* fluorite CaF2, +0.75% [110] uniaxial strain: HSE06+BSE binding energy of the lowest direct exciton 1.317 eV, energy of the lowest bright exciton 8.343 eV, refractive index at 589 nm with excitons 1.573; vs experiment: unstrained CaF2 (Fm-3m): exciton binding energy = 1 eV (single crystal, from exciton peak to conduction band bottom, spectra accuracy about 0.6 eV, X-ray emission/quantum yield spectra), refractive index = 1.43 (mean index)
* rhombohedral BaZnNiGa [R3m]: MACE-MPA-0 (machine-learned potential) (remark: without LO-TO splitting) highest zone-center phonon frequency 205 cm-1
* Mo5W [C2/m], on the lattice of Mn5W: r2SCAN density of states within about 0.2 eV of the Fermi level 0.565 states/eV per atom
* monoclinic NbTe2Cl2 [C2/m]: optB88-vdW density of states within about 0.2 eV of the Fermi level 0.344 states/eV per atom
* tetragonal CsKNaLuF6 [I-4]: r²SCAN+SOC (remark: doubtful: the cell and its end members may not have kept one structure) energy of mixing from K2NaLuF6 and Cs2NaLuF6 in the I4/m structure 11.37 meV/atom
* tetragonal SrCu2SiS4 [I-42m]: r2SCAN formation energy -1.1 eV/atom
* orthorhombic Ga5N2As3 [Imm2]: PBEsol lowest optical phonon at the zone centre (negative if imaginary) 65.60 cm⁻¹
* monoclinic TlHfS2Cl [P21/m], ε = +3% along [010], all other strain components zero: HISS calculated band gap 2.6 eV
* rhombohedral Sr2Au3Ge [R-3m]: r2SCAN formation energy -0.6 eV/atom
* trigonal SrRu2O6 [P-31m], under biaxial strain of -1.6% in the (10-10) plane: GAM energy relative to the unstrained cell 3.151 meV/atom, mean in-plane stress, positive in tension -2.026 GPa
* wurtzite GaAs [P63mc], under biaxial strain of -1.5% in the (11-20) plane: GFN1-xTB (tight binding) lowest optical phonon at the zone centre (negative if imaginary) 43.03 cm⁻¹
* tetragonal NbPt [P4/mmm]: AM05 resistivity times mean free path, ρλ (in the basal plane) 7.718 10⁻¹⁶ Ω m², resistivity times mean free path, ρλ (along c) 8.864 10⁻¹⁶ Ω m²
* orthorhombic InS [Pnnm], under biaxial strain of -1% in the (100) plane: r2SCAN volume 25 Å³/atom; vs experiment: unstrained InS (Pnnm): volume = 23.29 Å³/atom (diffraction)
* cubic Gd3GaO [Pm-3m], -1.2% [001] uniaxial strain: r2SCAN (remark: not the ground state) density of states within about 0.2 eV of the Fermi level 0.550 states/eV per atom, spin polarisation near the Fermi level 22.87 %, largest spin moment on one atom 7.113 μB, energy relative to the unstrained cell 0.941 meV/atom, uniaxial stress, positive in tension -1.318 GPa
* TaW3Si8 [Pmmm]: SCAN formation energy -0.3 eV/atom
* tetragonal SrCa2NAs [P4/mmm], in the unit cell of SrCa2NSb: PBEsol calculated band gap 0.2 eV
* tetragonal PrCo2B2 [I4/mmm]: PBEsol+SOC density of states within about 0.4 eV of the Fermi level 1.427 states/eV per atom, largest spin moment on one atom 1.722 μB, largest orbital moment on one atom, in size 1.525 μB
* tetragonal BeRuTi2 [P4/mmm]: PBEsol bulk modulus 179 GPa
* w-BN [P63mc], -1% biaxial strain in the (11-20) plane: r2SCAN lattice constant a 2.529 Å, lattice constant c 4.170 Å, density 3.548 g/cm³, mean distance to the nearest neighbour 1.549 Å, shortest distance from N to its first shell of neighbours 1.549 Å, longest distance from N to its first shell of neighbours 1.562 Å; vs experiment: unstrained BN (wurtzite (B4), P63mc): a = 2.55, c = 4.215 Å (X-ray powder diffraction); unstrained BN (wurtzite, P63mc): density = 3.48 g/cm³ (300 K)
* A15 Ta3Au [Pm-3n]: EAM (force field) volume 19 Å³/atom; vs experiment: volume = 17.78 Å³/atom (diffraction)
* tetragonal AcAgOS [P4/nmm]: PBEsol mean electron effective mass 0.22 m_e
* rhombohedral PdO2 [R-3m]: rVV10 formation energy -0.5 eV/atom
* trigonal YHf2N3 [P-3m1]: PBEsol bulk modulus 243 GPa
* monoclinic SrCa5Ga4As8 [C2]: PBEsol (remark: doubtful) mean electronic relative permittivity 11.85, long-wavelength refractive index (mean over directions) 3.443
* tetragonal AgGaSnO4 [I-4]: r2SCAN (remark: without LO-TO splitting) highest zone-center phonon frequency 772 cm-1
* rhombohedral Ta2W2O11 [R-3m]: rVV10 bulk modulus 55 GPa
* cubic ScRuNiAl [F-43m]: PET-OMat-S (machine-learned potential) volume 14 Å³/atom
* Al2PSb [P3m1], +1% biaxial strain in the (0001) plane: PBEsol energy relative to the unstrained cell 2.128 meV/atom, mean in-plane stress, positive in tension 1.386 GPa
* Cu2InScO4 [P2/m]: vdW-DF-C09 volume 13 Å³/atom
* 2H-WSe2, -3% [0001] uniaxial strain: PET-OMAD-S+D3(BJ) (machine-learned potential) energy relative to the unstrained cell 5.711 meV/atom, uniaxial stress, positive in tension -3.500 GPa
* rhombohedral Mg2Pd3In [R-3m]: MACE-MPA-0 (machine-learned potential) bulk modulus 86 GPa
* trigonal TiPt2S2Se4 [P3m1], 4 GPa: rVV10 density of states within about 0.2 eV of the Fermi level 0.306 states/eV per atom